At the OFR2 level, Mn2TaHf (P4/mmm) shows a density of states within about 0.4 eV of the Fermi energy of 0.848 states/eV per atom, a spin polarization P close to the Fermi level of -31.12 % and a maximum spin magnetic moment on a single atom of 0.385 μ_B.
According to MACE-MPA-0 (machine-learned potential), cubic perovskite CaNbO3 (Pm-3m) has a K0 of 191 GPa.
At the PET-MAD-S 1.6 (machine-learned potential) level, B2 WTa shows an enthalpy of formation of -0.1 eV atom⁻¹.
According to TASK, AuRbC2 (P4/mmm) has a median of the optical transition energies of 6.538 eV.
At the PBEsol0 level, CdAgLaP2 (P3m1) shows a calculated bandgap of 1.8 eV.
At the HSE level, AlCo2Ta (Fm-3m) shows a volume per atom of 13 Å³ per atom.
According to PET-OMat-S (machine-learned potential), HfTiWAl2Ga (Cm) (1 + 1 superlattice) has an arithmetic mean of the Voigt and Reuss shear moduli of 80.08 GPa, an isotropic Young's modulus in the Voigt–Reuss–Hill (VRH) scheme of 202.0 GPa, a highest Γ-point phonon frequency of the simulation cell of 467.3 cm^-1, an isotropic Poisson ratio (VRH) of 0.261, a vL (polycrystal) of 5.323 km s⁻¹ and a polycrystalline transverse sound velocity of 3.027 km s⁻¹.
According to r²SCAN, rock-salt InAs (Fm-3m) has a density of states within about 0.4 eV of the Fermi energy of 0.496 states/eV per atom, an arithmetic mean of the Voigt and Reuss shear moduli of 32.90 GPa, an isotropic Young's modulus in the Voigt–Reuss–Hill (VRH) scheme of 85.66 GPa, a C11 of 148.7 GPa, a C12 of 33.74 GPa and a C44 of 22.24 GPa. As measured, InAs (F-43m) has a shear modulus of 29.5 GPa (isotropic average of measured elastic constants) and a Young's modulus of 74 GPa.
According to GGA-PBEsol, Hf3Te2Se (R32) has an enthalpy of formation of -0.9 eV atom⁻¹.
According to PET-OMat-S (machine-learned potential), AlFe3Ge2 (P4/mmm) has an arithmetic mean of the Voigt and Reuss shear moduli of 77.64 GPa, an isotropic Young's modulus in the Voigt–Reuss–Hill (VRH) scheme of 203.2 GPa, a C11 of 304.7 GPa, a C12 of 114.2 GPa, a C13 of 111.5 GPa and a C33 of 307.7 GPa.
According to GGA-PBEsol, Li2GeSe3 (Cc) (remark: doubtful) has an electron band mass of 0.35 m0.
According to GGA-PBEsol, PtTiSi2 (Cmcm) has a volume per atom of 15 Å³ per atom.